Computed values

Compound, Space group, Functional, Result, observed
RbVBr3, "P63/mmc, No. 194", HSE, theoretical least direct gap 4.11 eV, -
Mn2Sn3O8, "P63mc, No. 186", HSE, theoretical least direct gap 1.98 eV; density 5.95 g/cm³; energy above competing phases 49 meV/atom, -
Li2CdGeS4, Pmn21, HSE, theoretical least direct gap 3.50 eV, "band gap = 3.05 eV (powder, diffuse reflectance)"
SnVO4, "Cmmm, No. 65", HSE, theoretical least direct gap 2.92 eV, -
Bi2Ge2Se5, "P-3m1, No. 164", HSE, theoretical least direct gap 0.62 eV; theoretical band gap with spin-orbit coupling 0.16 eV, -
Cd3AsI3, "Pnma, No. 62", HSE, theoretical least direct gap 1.92 eV, -
ZrAuIn, "F-43m, No. 216", HSE, theoretical least direct gap 0.88 eV, -
Sr2BeN2, I4/mmm, HSE, theoretical least direct gap 1.83 eV, -
Na6TeO6, R-3, HSE, theoretical least direct gap 3.82 eV, -
CsTe4, Pbcm, HSE, theoretical least direct gap 1.12 eV; theoretical band gap with spin-orbit coupling 0.91 eV, -
MgCr3VS8, "R3m, No. 160", HSE, theoretical least direct gap 1.32 eV; density 3.31 g/cm³; energy above competing phases 96 meV/atom, -
PbSiF6, "R-3m, No. 166", HSE, theoretical least direct gap 7.93 eV, -